{"formula": "tetragonal LaIrAs", "sg": "I41md", "xc": "r²SCAN", "volume [Å³ per atom]": 22.2}
{"formula": "AcAlSi", "sg": "P-6m2", "xc": "GGA-PBEsol", "energy of formation [eV per atom]": -0.60}
{"formula": "cubic Pd6AuBi", "sg": "Fm-3m", "xc": "r2SCAN+rVV10", "net moment [μB per atom]": 0.00}
{"formula": "RaAl2Ge2", "sg": "I4/mmm", "case": "(103) surface", "xc": "r²SCAN", "work function [eV]": 3.48}
{"formula": "Ag3VS4", "sg": "I-42m", "xc": "r²SCAN", "energy of formation [eV per atom]": -0.49}
{"formula": "monoclinic KNdTi2O6", "sg": "P2/m", "xc": "r²SCAN", "remark": "4f moments left out", "net moment [μB per atom]": 0.00}
{"formula": "monoclinic Ba2ThC6", "sg": "P21/c", "xc": "r2SCAN+rVV10", "energy of formation [eV per atom]": -0.18}
{"formula": "BaLaGaO4", "sg": "P212121", "xc": "r²SCAN", "energy of formation [eV per atom]": -2.99}
{"formula": "monoclinic La2Rh2Ga (11-1)", "sg": "C2/c", "xc": "RPBE", "adsorption energy of whole N2 in RPBE [eV]": -0.73}
{"formula": "F|Ge1Si1|H at +0.9% strain with 15×10¹² electrons per cm²", "xc": "LDA (rigid bands)", "Stark shift of the gap [meV]": 24}
{"formula": "tetragonal NaLi2TaSe4", "sg": "P-42m", "xc": "r2SCAN+rVV10", "density [g/cm³]": 3.27, "energy above competing phases [meV/atom]": 66, "cohesive energy [eV/atom]": 4.05}
{"formula": "tetragonal KCoO2", "sg": "P4/nmm", "xc": "r2SCAN+U", "volume [Å³ per atom]": 14.3, "measured": "volume = 14.36 Å³/atom (diffraction)"}
{"formula": "defect chalcopyrite zinc thiogallate", "xc": "r²SCAN", "volume [Å³ per atom]": 20.9}
{"formula": "hexagonal PtNbS2 (10-11)", "sg": "P-6m2", "xc": "GGA-PBE", "surface energy [J/m²]": 0.97}
{"formula": "monoclinic W4TcP5", "sg": "C2", "xc": "r²SCAN", "density [g/cm³]": 11.45, "energy above competing phases [meV/atom]": 15, "cohesive energy [eV/atom]": 5.96, "states at Fermi level [per eV per atom]": 0.31}
{"formula": "alpha-molybdenum disilicide (103)", "sg": "I4/mmm", "xc": "GGA-PBE", "work function [eV]": 4.55, "measured": "MoSi2 (I4/mmm): work function = 4.73 eV"}